DFT results

BN in Fmm2, +1.5% biaxial strain in the (010) plane, other dimensions held | GW (G0W0 from PBE) | calculated bandgap: 4.79 eV; vs lab value: unstrained BN (hexagonal, P63/mmc): band gap 6.0 eV (direct)
trigonal MgAu2SiO4 in P-3m1 | PBE | calculated bandgap: 0.00 eV
YInAl6O12 in P1 | PBE | a-axis length: 6.182 Å | b: 6.414 Å | c-axis lattice parameter: 6.665 Å | mass density: 4.171 g/cm^3 | average nearest-neighbor distance ⟨dNN⟩: 1.837 Å
tetragonal LaOBiS2, -0.75% [110] uniaxial strain | HSE06@PBE | calculated minimum direct band gap: 1.255 eV; vs lab value: unstrained LaOBiS2 (tetragonal layered, CeOBiS2 type, P4/nmm): band gap 1.0 eV (powder, diffuse reflectance)
indium monoantimonide-IV in Cmcm, +0.8% [001] uniaxial strain | PBEsol | mean atomic volume: 27.2 Å³/atom; vs lab value: unstrained InSb (F-43m): volume 33.98 Å³/atom (diffraction)
monoclinic As2SiTeO8 in Pm | HSE06@PBE | calculated bandgap: 2.74 eV
orthorhombic titanium orthosilicate in Cmmm | PBE | mean atomic volume: 9.4 Å³/atom
hexagonal ReBC in P63mc | PET-OMat-S (machine-learned potential) (remark: without LO-TO splitting) | highest optical phonon frequency at Γ: 703 cm-1